DFT results

LDA run on SnScSe2I (I-4m2) finished: average volume per atom = 32 Å^3/atom
rev-vdW-DF2 run on MoSeTe (P-6m2), (0001) plane strained biaxially by +2.25%, remaining dimensions unchanged finished: avg. NN distance rNN = 2.644 Å, smallest first-neighbour distance of tellurium = 2.732 Å, longest center-to-vertex distance in the Te coordination polyhedron = 2.740 Å
revPBE run on ZrTaSi2 (R-3m) (remark: doubtful: it includes the strain energy of another functional's geometry) finished: enthalpy of formation = -0.4 eV atom⁻¹
PBEsol run on TaCu3As2I2 (Imm2) finished: volumetric mass density = 6.669 g cm⁻³, avg. NN distance rNN = 2.483 Å, a = 6.872 Å, lattice constant b = 8.246 Å, c = 13.62 Å
PBEsol run on ordered MnS0.5Te0.5 (Pm) (remark: doubtful) finished: a = 6.491 Å
PBE run on Ni2EuGe2 (I4/mmm), -0.5% strain applied along the [110] axis finished: a = 4.128 Å, c = 10.08 Å, volumetric mass density = 8.020 g cm⁻³, avg. NN distance rNN = 2.542 Å, smallest first-neighbour distance of europium = 3.204 Å, longest center-to-vertex distance in the Eu coordination polyhedron = 3.257 Å; vs observed: unstrained Ni2EuGe2 (ThCr2Si2-type tetragonal, I4/mmm): a = 4.144, c = 10.15 Å (300 K, quoted from earlier experiment)
PET-OMat-S (machine-learned potential) run on AgW3 (P2/m) finished: G_Hill = 67.13 GPa, Hill-averaged Young's modulus = 183.4 GPa, isotropic Poisson ratio (VRH) = 0.366, longitudinal sound speed in the polycrystalline material = 4.367 km s⁻¹, S-wave velocity of the polycrystalline material = 2.007 km s⁻¹, Debye temperature derived from elastic moduli = 264.9 K
MACE-MPA-0 (machine-learned potential) run on Fe6PtMn (P4/mmm) finished: enthalpy of formation = 0.0 eV atom⁻¹
SevenNet-l3i5 (machine-learned potential) run on Sc2Ba2CAs2 (P-6m2) finished: G_Hill = 17.90 GPa, Hill-averaged Young's modulus = 48.39 GPa, elastic constant C11 = 71.87 GPa, elastic constant C12 = 49.55 GPa, elastic constant C13 = 31.99 GPa, elastic constant C33 = 123.3 GPa
PBEsol run on Zn4S3O (Cm), biaxial ε∥ = +2.4%, (010) plane finished: average volume per atom = 18 Å^3/atom
PBE run on GaIn2As3 (I-4m2), biaxial ε∥ = -2.4%, (001) plane finished: out-of-plane strain ε⊥ for the (001) orientation = 2.353 %
LDA run on α-AlH3, +2% strain applied along the [0001] axis finished: average volume per atom = 8 Å^3/atom; vs observed: unstrained AlH3 (Pnnm): volume = 9.52 Å³/atom (293 K, diffraction)
PBEsol run on NiFe3Si (P2_13), biaxial ε∥ = +3.6%, (001) plane finished: average volume per atom = 11 Å^3/atom
PBE run on ordered MgS0.6Se0.2Te0.2 (R3m) finished: CBM effective mass = 0.23 m_0
LDA run on ordered InP0.25As0.25Sb0.5 (I-4), biaxial ε∥ = +1.5%, (001) plane finished: average volume per atom = 30 Å^3/atom
LDA run on ordered In0.75Ga0.25Se0.75S0.25, two-dimensional structure, ε_biax = +1.5% in plane (remark: doubtful) finished: hole effective mass (harmonic mean over directions) = 3.768 m_0
PBEsol+SOC run on ordered ReS0.5Se1.5, two-dimensional structure (remark: doubtful: the cells may differ in a second way, such as a distortion that only some of them made, so their differences needn't come from the stated change) finished: D(E) averaged from about 0.2 eV below to about 0.2 eV above EF = 0.269 states/eV per atom
r2SCAN run on Ba2NiNbO6 (Fm-3m) finished: magnetic moment = 0.1 μ_B/atom
PBEsol run on AgBSi (P6_3/mmc) finished: D(E) averaged from about 0.2 eV below to about 0.2 eV above EF = 0.145 states/eV per atom
PBE run on Al2FeLaO6 (R32) (remark: not the ground state) finished: CBM effective mass = 1.77 m_0
r2SCAN run on ZrBr2, two-dimensional structure, cell parameters taken from ZrI2 finished: theoretical direct gap Eg,dir = 0.466 eV
non-SCC DFTB (tight binding) run on α-quartz SiO2 (P3221), +1% biaxial strain in the (0001) plane finished: average volume per atom = 13 Å^3/atom; vs observed: unstrained SiO2 (P3121): volume = 12.58 Å³/atom (diffraction)
PBE run on GeSi2N4 (Pm), +1.5% biaxial strain in the (100) plane finished: average volume per atom = 12 Å^3/atom
LDA (VWN) run on zinc-blende CdS (F-43m) finished: theoretical band gap = 0.8 eV; vs observed: band gap = 2.42 eV (sphalerite, 298 K)